Simulation summary

| Compound | Space group | Case | experimental value | Method | Remark | Result |
|---|---|---|---|---|---|---|
| Zn$_{5}$MgS$_{3}$Te$_{3}$ | P3m1, trigonal | uniaxially strained by +1.5% along [11$\bar{2}$0], zero transverse strain | - | HSE06@PBE | - | calculated smallest direct gap 1.257 eV |
| BaAs$_{2}$O$_{6}$ | C2/c, monoclinic | +1.5% [001] uniaxial strain | - | DD-r2SCANH | - | calculated smallest direct gap 6.481 eV |
| GeI$_{3}$ | R$\bar{3}$, rhombohedral | lattice parameters set to SiI$_{3}$ values | - | GW (G0W0@r2SCAN) | - | calculated smallest direct gap 4.000 eV |
| cesium silver hafnium sulfide (Cs$_{2}$Ag$_{2}$HfS$_{4}$) | C222, orthorhombic | lattice parameters set to Cs$_{2}$Na$_{2}$HfS$_{4}$ values | - | r2SCANh | - | calculated smallest direct gap 3.327 eV |
| tetragonal CdCu$_{2}$GeSe$_{4}$ | - | -3% (100) biaxial strain | unstrained CdCu2GeSe4 (α, stannite type, I-42m): band gap 1.29 eV | r2SCAN | doubtful: the gap is so narrow that the bands may be crossed or inverted | calculated smallest direct gap 0.123 eV |
| copper niobium oxide (CuNbO$_{3}$) | P2$_{1}$/c, monoclinic | +0.8% (100) biaxial strain | unstrained CuNbO3 (C2/m): smallest direct gap 2.09 eV (powder, diffuse reflectance) | HSE06 | - | calculated smallest direct gap 1.912 eV; median energy of the optical transitions 6.003 eV |
| CH4N2O | P-421m | at 3 GPa | CH4N2O (P-421m) at ambient pressure: optical gap 6.18 eV (optical data) | HSE06+D3(BJ) | - | calculated smallest direct gap 6.821 eV; hole mass (harmonic mean over directions) 4.068 m_e |
| C14H4S12 | P-1 | +2% uniaxial strain along [010] | - | rVV10 | - | calculated smallest direct gap 0.970 eV |
| calcium zinc oxide (CaZn$_{2}$O$_{3}$) | P3m1, trigonal | at a pressure of 6 GPa | - | PBEsol | - | calculated smallest direct gap 1.242 eV |
| C$_{6}$H$_{6}$N$_{2}$O$_{2}$Te | P$\bar{1}$, triclinic | - | - | r2SCAN+D3(BJ) | - | calculated smallest direct gap 2.415 eV |
| scandium zinc aluminum oxide (ScZn$_{3}$AlO$_{6}$) | R3m, rhombohedral | -1.5% (11$\bar{2}$0) biaxial strain | - | HSE06 | - | calculated smallest direct gap 3.893 eV; energy relative to the unstrained cell 4.572 meV/atom; mean in-plane stress, positive in tension -4.108 GPa |
| Mg$_{2}$Cd$_{4}$SeTe$_{5}$ | Cm, monoclinic | - | - | mBJ | - | calculated smallest direct gap 2.082 eV |
| CdYAsO | P4/nmm, tetragonal | lattice parameters set to YZnAsO values | - | PBEsol | - | calculated smallest direct gap 1.181 eV |
| C$_{10}$H$_{12}$N$_{2}$S$_{4}$ | P$\bar{1}$, triclinic | - | - | HSE06+D3(BJ) | - | calculated smallest direct gap 3.954 eV |
| KrF$_{3}$ | P2$_{1}$/c, monoclinic | - | - | GW (G0W0@PBEsol) | - | calculated smallest direct gap 6.403 eV |
| α-V$_{2}$Zn$_{2}$O$_{7}$ | - | - | - | HSE12s | - | calculated smallest direct gap 4.483 eV |
| francium cadmium phosphide (Fr$_{4}$CdP$_{2}$) | R$\bar{3}$m, rhombohedral | - | - | TASK | - | calculated smallest direct gap 2.375 eV |
| iridium indium fluoride (IrInF$_{6}$) | R$\bar{3}$m, rhombohedral | - | - | HSE06 | - | calculated smallest direct gap 3.959 eV |
| barium strontium tin oxide (Ba$_{2}$SrSn$_{3}$O$_{9}$) | C2/m, monoclinic | lattice parameters set to Ba$_{2}$SrTi$_{3}$O$_{9}$ values | - | SCAN | - | calculated smallest direct gap 3.456 eV |
| CH$_{5}$NO$_{2}$ | Pc, monoclinic | at a pressure of 4 GPa | - | HSE06+D3 | - | calculated smallest direct gap 6.054 eV |
| LiLuCl4 | I41/a | +2.4% biaxial strain in the (100) plane | - | LDA | - | calculated smallest direct gap 4.531 eV |
| Sc$_{2}$SeTe$_{2}$ | R$\bar{3}$m, rhombohedral | +2.4% (0001) biaxial strain | - | sX-LDA | - | calculated smallest direct gap 1.517 eV |
| Cs$_{2}$TeO$_{2}$F$_{4}$ | I4/mmm, tetragonal | at a pressure of 3 GPa | - | B3PW91 | - | calculated smallest direct gap 5.613 eV |
| calcium potassium selenide (CaK$_{2}$Se$_{2}$) | P$\bar{3}$m1, trigonal | +0.8% (10$\bar{1}$0) biaxial strain | - | MS0 | - | calculated smallest direct gap 2.812 eV |